DFT results

compound  symmetry  case  observed  functional  remark  result
tetragonal Nb5Si3  I4/mcm  -  band gap = 0 eV (metallic, no gap)  SCAN  -  theoretical energy band gap 0.00 eV
monoclinic TiSn3S6Se2  Cm  +1.2% equibiaxial strain in (001)  -  PET-MAD-S 1.6+D3(BJ) (machine-learned potential)  -  strain energy 2.113 meV per atom; mean in-plane normal stress in the tension-positive convention 1.200 GPa
rhombohedral Nb3Mo3Co7  R3m  -2% uniaxial strain parallel to [0001]  -  r2SCAN meta-GGA  -  V/N 12.8 A^3/atom
wurtzite AlSb  P6_3mc  -  AlSb (F-43m): highest zone-centre phonon = 319 cm⁻¹ (infrared reststrahlen reflectivity)  PET-OMAD-S (machine-learned potential)  without LO-TO splitting  maximum zone-center phonon frequency (no LO-TO splitting) 318 cm⁻¹
FeCo2Ni  P4/mmm  on the lattice of FePt2Ni  -  r2SCAN meta-GGA  -  total magnetic moment per atom 1.93 μB/atom
tetragonal PbSrTi2O6  P4mm  +3% uniaxial strain parallel to [110]  -  GGA-PBEsol  -  strain energy 8.079 meV per atom; uniaxial stress (tension positive) 7.359 GPa
tetragonal Sr2NbTiO6  P4/mmm  +1.5% equibiaxial strain in (110)  -  GGA-PBEsol  doubtful: the k-mesh, or the interpolation on it, may be too coarse  density of states within about 0.2 eV of the Fermi energy 0.195 states/eV per atom
monoclinic Sc3AlN4  Pm  -2% equibiaxial strain in (010)  -  GGA-PBE  -  length of lattice vector a 4.434 Å; lattice parameter b 3.666 Å; cell length c 6.196 Å; mass density 3.593 g cm⁻³; mean distance to the closest neighbouring atom 2.050 Å; minimum distance from Sc to its nearest neighbors 2.054 Å
orthorhombic YNbCoAu  Amm2  P = 3 GPa  -  MACE-MPA-0 (machine-learned potential)  -  V/N 18.5 A^3/atom
alpha-quartz SiO2  P3_121  +2.25% equibiaxial strain in (0001)  -  DFT-LDA  -  strain energy 3.156 meV per atom; mean in-plane normal stress in the tension-positive convention 1.838 GPa
rhombohedral GeBiSbTe4  R3m  +1.6% equibiaxial strain in (0001)  -  DFT-LDA  doubtful  density of states within about 0.2 eV of the Fermi energy 0.209 states/eV per atom
trigonal SnGe2C  P3m1  -  -  GGA-PBE  -  theoretical energy band gap 0.00 eV